DFT results

Formula  Symmetry  Case  Method  Atomic volume [Å^3/atom]  lab value
SnSi2Ge3  Cm  Cm order with 44% unlike pairs  PET-MAD-S 1.6 (machine-learned potential)  23.7  -
HfTaNb2N4  P2/m  at 7.5 GPa  DFT (PBEsol)  10.5  -
LiSbF6  R-3  -  PET-OMat-S (machine-learned potential)  14.3  -
cubic cadmium sulfide  F-43m  (110)-plane biaxial strain: +0.75%  PET-OMat-S (machine-learned potential)  26.4  unstrained CdS (F-43m): volume = 24.81 Å³/atom (diffraction)
Hf4FeP  P4/mcc  -  DFT (PBE)  18.2  -
orthorhombic Ti2HfPb3O9  Cmmm  pressure: 8 GPa  BLYP  13.0  -
B2 NiAl  Pm-3m  +2% uniaxial strain along [111]  EAM (force field)  11.5  unstrained NiAl (Pm-3m): volume = 11.96 Å³/atom (diffraction)
Hg2SSe  P-4m2  -  DFT (PBE)  28.9  -
monoclinic InCoNb2S2  Pm  -  DFT (PBEsol)  15.9  -
K2PtF4  I4/mmm  -  DFT (PBEsol)  17.8  -
cubic PbSi3C4  P-43m  -  DFT (PBEsol)  12.0  -
Pb3Cd3STe5  Pmmm  -  DFT (PBE)  30.9  -